DFT results

1. Si (space group Ia-3): PBE volume per atom 18.4 Å³ per atom; vs measured: volume = 18.26 Å³/atom (diffraction)
2. In4AsSb3 (space group P-43m, no. 215), on the lattice of Ga4AsSb3: PBEsol (remark: without LO-TO splitting) highest phonon wavenumber at q = 0 (without LO–TO splitting) 263 cm-1
3. tetragonal molybdenum disilicide, -0.75% biaxial strain in the (110) plane: MACE-MPA-0 (machine-learned potential) frequency of the lowest Γ-point optical mode (negative values denote imaginary frequencies) 252.4 cm-1
4. Nb3Ta2C5 (space group R-3m, no. 166), +0.5% biaxial strain in the (0001) plane: PET-OMat-S (machine-learned potential) elastic strain energy 0.862 meV per atom, average in-plane stress (σxx + σyy)/2 (tensile > 0) 2.427 GPa
5. trigonal selenium (space group P3121, no. 152): LDA (remark: doubtful: it relaxed to a cell whose proportions differ from the given one's by over 8%) volume per atom 23.0 Å³ per atom; vs measured: volume = 27.10 Å³/atom (diffraction)
6. scandium tantalate (ScTaO4) (space group Cmmm, no. 65), -3.6% biaxial strain in the (001) plane, other dimensions held: PBE average nearest-neighbor distance 1.975 Å, minimum first-shell coordination distance d_min of O 1.925 Å, longest O–X distance (X = first-shell neighbor) 2.082 Å
7. CSi7 (space group P-43m, no. 215): GFN1-xTB (tight binding) near-Fermi-level density of states (DOS, window half-width ≈ 0.2 eV) 0.139 states/eV per atom, G_Hill 52.47 GPa, aggregate Young's modulus Y (VRH) 135.1 GPa, elastic stiffness c11 155.3 GPa, elastic stiffness c12 81.15 GPa, elastic stiffness c44 66.21 GPa
8. Ti (space group Fm-3m): LDA elastic stiffness c44 57.21 GPa, νH 0.365, longitudinal sound velocity vl (polycrystalline) 5.859 km s⁻¹, aggregate shear-wave velocity VS 2.699 km s⁻¹, θD from the mean sound velocity 358.9 K; vs measured: Ti (P63/mmc): transverse speed of sound = 3.1 km/s, Debye temperature = 420 K (compiled low-temperature limit); Ti (alpha, hcp, P63/mmc): Poisson's ratio = 0.33 (commercially pure); Ti (phase not stated): longitudinal speed of sound = 6.07 km/s (polycrystal, 293 K, isotropic, unbounded solid)
9. Ta2ZrC3 (space group C2/m, no. 12): revPBE (remark: doubtful: it includes the strain energy of another functional's geometry) energy per atom referenced to the Immm atomic arrangement -9.230 meV per atom
10. HfZr2CN2 (space group P-3m1): PBE near-Fermi-level density of states (DOS, window half-width ≈ 0.2 eV) 0.283 states/eV per atom
11. Pb2SeTe (space group P4mm, no. 99), +0.5% uniaxial strain along [001]: GFN1-xTB (tight binding) (remark: without LO-TO splitting) highest phonon wavenumber at q = 0 (without LO–TO splitting) 152 cm-1
12. CuLiS (space group P63/mmc, no. 194), +1% biaxial strain in the (0001) plane: LDA (VWN) computed band gap 0.65 eV; vs measured: CuLiS (phase not stated): optical gap = 2.0 eV (assuming indirect transition, sputtered film, optical transmission and reflection)
13. Au3Sr2Sb3O8 (space group R32, no. 155): PBE unit-cell parameter a 8.900 Å, unit cell dimension c 11.03 Å, density 8.294 g cm⁻³, average nearest-neighbor distance 2.258 Å
14. VMnN2Br2 (space group P-6m2, no. 187), -0.75% biaxial strain in the (0001) plane: rev-vdW-DF2 near-Fermi-level density of states (DOS, window half-width ≈ 0.2 eV) 0.509 states/eV per atom, spin polarisation near the Fermi level 34.88 %, largest atomic spin magnetic moment 4.175 Bohr magnetons, elastic strain energy 1.297 meV per atom, average in-plane stress (σxx + σyy)/2 (tensile > 0) -1.588 GPa
15. Sc2OSeTe (space group R3m, no. 160): LAK near-Fermi-level density of states (DOS, window half-width ≈ 0.4 eV) 0.106 states/eV per atom
16. GaInSe2, isolated sheet: LDA average in-plane Young's modulus of the sheet 61.80 N/m
17. Ga3As2N, isolated sheet, on the lattice of Ga3P2N: PBE conduction band minimum below the vacuum level 4.17 eV
18. A15 V3Sn (space group Pm-3n), +1.5% biaxial strain in the (001) plane: PBE+D2 near-Fermi-level density of states (DOS, window half-width ≈ 0.2 eV) 1.421 states/eV per atom
19. AlGaLa2S6 (space group C2/m, no. 12): LDA mh* (harmonic average over directions) 0.488 m_e
20. W3ZrGeSi7 (space group I4mm): PET-OMAD-S (machine-learned potential) formation energy from the elements -0.38 eV atom⁻¹
21. GeSi4C5 (space group P3m1, no. 156), -0.5% biaxial strain in the (0001) plane: PBEsol unit-cell parameter a 3.093 Å, unit cell dimension c 12.74 Å, density 3.853 g cm⁻³, average nearest-neighbor distance 1.891 Å, minimum first-shell coordination distance d_min of C 1.882 Å, longest C–X distance (X = first-shell neighbor) 1.985 Å
22. Ti2SnBa3O9 (space group P4/mmm, no. 123), at 8 GPa: PBE volume per atom 12.9 Å³ per atom
23. ZnO (space group F-43m): rev-vdW-DF2 computed lowest direct band-gap energy E_dir 0.655 eV; vs measured: band gap = 3.27 eV (zinc blende)
24. ZnCdMg2O4 (space group P4/mmm, no. 123): AM05 volume per atom 10.7 Å³ per atom
25. Co3Ni3Cd2C2 (space group P4mm): MACE-MPA-0 (machine-learned potential) (remark: without LO-TO splitting) highest phonon wavenumber at q = 0 (without LO–TO splitting) 512 cm-1
26. MgTiO3 (space group R3m): PBEsol+U volume per atom 11.7 Å³ per atom; vs measured: MgTiO3 (R-3): volume = 10.25 Å³/atom (diffraction)
27. LiNiVO4 (space group Cmcm), +3.6% shear strain between [010] and [100]: PBE+U net magnetization 0.29 Bohr magnetons per atom
28. HgCdZn2Te4 (space group Cm, no. 8): PBE (remark: doubtful: it includes the strain energy of another functional's geometry) formation energy from the elements -0.36 eV atom⁻¹
29. Al2AsSb (space group P4/mmm): LDA volume per atom 20.3 Å³ per atom
30. TiHf3S5Se3 (space group P3m1, no. 156): rVV10 computed lowest direct band-gap energy E_dir 0.281 eV
31. SnHfS3O (space group Cm, no. 8), +2.4% uniaxial strain along [010]: PBE volume per atom 21.8 Å³ per atom
32. W3Ti3Nb2N8 (space group P3m1, no. 156), +3% biaxial strain in the (0001) plane, other dimensions held: PBEsol near-Fermi-level density of states (DOS, window half-width ≈ 0.4 eV) 0.364 states/eV per atom, elastic strain energy 42.08 meV per atom, average in-plane stress (σxx + σyy)/2 (tensile > 0) 21.24 GPa